Calculated properties

CdN4 [C2/m]
functional: PET-MAD-S 1.6 (machine-learned potential)
ΔHf: 0.56 eV atom⁻¹

rhombohedral barium metatitanate
functional: GGA-PBEsol
remark: doubtful
electron effective mass m*: 0.92 mₑ
expt.: BaTiO3 (P4mm): electron mass = 6.5 m_e (n-type)

TiW2HfSi4 [Pmm2]
functional: GGA-PBE
density of states N(E) averaged over approximately EF ± 0.2 eV: 0.393 states/eV per atom

YGaN2 [P-4m2]
functional: DFT-LDA
electron effective mass m*: 0.24 mₑ

B1 vanadium(IV) carbide, at 5 GPa
functional: DFT-LDA
remark: without LO-TO splitting
highest Γ-point phonon frequency: 593 cm-1

cubic dipotassium hexabromorhenate, +1% biaxial strain in the (111) plane
functional: MACE-MPA-0 (machine-learned potential)
remark: not the ground state
mean atomic volume: 34.7 A^3/atom
expt.: unstrained K2ReBr6 (Fm-3m): volume = 31.65 Å³/atom (diffraction)

Sr3CaHF7 [Amm2]
functional: HSE06@PBE
calculated Eg^dir: 6.446 eV

In2AlSbAs2 [P3m1], +1.6% biaxial strain in the (0001) plane, other dimensions held
functional: PET-OMat-S+D3(BJ) (machine-learned potential)
remark: without LO-TO splitting
highest Γ-point phonon frequency: 335 cm-1

cubic lead(II) titanate, at 4 GPa
functional: r²SCAN
mean atomic volume: 12.0 A^3/atom
expt.: PbTiO3 (P4mm) at ambient pressure: volume = 12.66 Å³/atom (90 K, diffraction)

α-tin(II) oxide [P4/nmm]
functional: rSCAN
remark: doubtful: the gap is so narrow that the bands may be crossed or inverted
calculated Eg^dir: 2.150 eV
expt.: smallest direct gap = 2.5 eV

MnOF [Pnma], -1% biaxial strain in the (100) plane
functional: rev-vdW-DF2
mean atomic volume: 11.2 A^3/atom

YScTa2O8 [P2], +1% uniaxial strain along [010]
functional: GGA-PBEsol
mean atomic volume: 12.1 A^3/atom

CdZnSn4O10 [Amm2], +2% biaxial strain in the (010) plane
functional: HSE06@PBE
calculated band-gap energy: 2.31 eV

Al2PAs [P-4m2], P-4m2 order with 22% unlike pairs
functional: PW91
mean atomic volume: 22.1 A^3/atom

Ag2BaMgP2O8 [P-3m1]
functional: GGA-PBEsol
remark: doubtful
average first-shell bond length around the Ag site: 2.388 Å

VMoN2 [P-3m1]
functional: r²SCAN
density of states N(E) averaged over approximately EF ± 0.2 eV: 0.476 states/eV per atom
average electron speed at the Fermi level: 4.921 10⁵ m/s